Computed values

crystal & symmetry & experimental value & functional & E$_g$ (QSGW with vertex corrections) [eV] & vertex-corrected QSGW direct band gap [eV] \\
\hline
trigonal Te & - & band gap = 0.33 eV (hexagonal), band gap = 0.33 eV & QSGW with the vertex & 0.56 & 0.59 \\
orthorhombic HgZn$_3$Te$_4$ & Pmn2$_1$ & - & QSGW with the vertex & 2.01 & 2.01 \\
tetragonal Ag$_2$BeSnTe$_4$ & I$\bar{4}$2m & - & QSGW with the vertex & 0.51 & 0.51 \\
MgTiN2 & R-3m & - & QSGW with the vertex & 1.47 & 2.58 \\
cubic perovskite SrGeO$_3$ & - & band gap = 2.8 eV (cubic perovskite), smallest direct gap = 3.5 eV (cubic perovskite) & QSGW with the vertex & 3.48 & 4.19 \\
wurtzite CdSe & P6$_3$mc & band gap = 1.7 eV (hexagonal), band gap = 1.75 eV (wurtzite, 300 K) & QSGW with the vertex & 2.12 & 2.12 \\
LiNbO3-type ZnSnO$_3$ & - & band gap = 3.4 eV & QSGW with the vertex & 4.37 & 4.37 \\
monoclinic Pb$_3$(BO$_3$)$_2$ & C2/m & - & QSGW with the vertex & 5.25 & 5.45 \\